Benchmark for α-GaO(OH)

Formation energy: calculated: HSEsol -1.732 eV/atom; DFT (PBEsol) -1.669 eV/atom; MACE-MPA-0 (machine-learned potential) -1.728 eV/atom; DFT (PBE) -1.55 eV/atom; HSE06+D3 -1.695 eV/atom; r2SCAN+D4 -1.767 eV/atom; vdW-DF3-opt2 -1.675 eV/atom; hybrid DFT (HSE06) -1.632 eV/atom; SevenNet-0 (machine-learned potential) -1.598 eV/atom; PBE0 -1.641 eV/atom; DFT (r2SCAN) -1.723 eV/atom; r2SCAN+rVV10 -1.78 eV/atom | measured: -705.1 kJ/mol, or -1.827 eV/atom (formation enthalpy, powder, from solubility measurements and heat-capacity entropy)
Density: calculated: DFT (PBE) 4.986 g/cm³; HSEsol 5.35 g/cm³; vdW-DF3-opt2 5.11 g/cm³; DFT (PBEsol) 5.232 g/cm³; DFT (r2SCAN) 5.2 g/cm³; HSE06+D3 5.31 g/cm³; r2SCAN+rVV10 5.26 g/cm³; r2SCAN+D4 5.26 g/cm³; PBE0 5.19 g/cm³; hybrid DFT (HSE06) 5.181 g/cm³ | measured: 5.2 g/cm³ (orthorhombic)
Volume: calculated: SevenNet-0 (machine-learned potential) 8.512 Å³/atom; HSEsol 7.97 Å³/atom; hybrid DFT (HSE06) 8.22 Å³/atom; DFT (PBE) 8.546 Å³/atom; HSE06+D3 8.04 Å³/atom; r2SCAN+rVV10 8.11 Å³/atom; the RPA on the volume (on r2SCAN's orbitals) 8.28 Å³/atom; PBE0 8.22 Å³/atom; r2SCAN+D4 8.11 Å³/atom; rSCAN 8.179 Å³/atom; DFT (r2SCAN) 8.2 Å³/atom; vdW-DF3-opt2 8.34 Å³/atom; DFT (PBEsol) 8.151 Å³/atom; PET-OMAD-S+D3(BJ) (machine-learned potential) 8.021 Å³/atom | measured: 8.21 Å³/atom (303 K, diffraction); 8.22 Å³/atom (293 K, diffraction)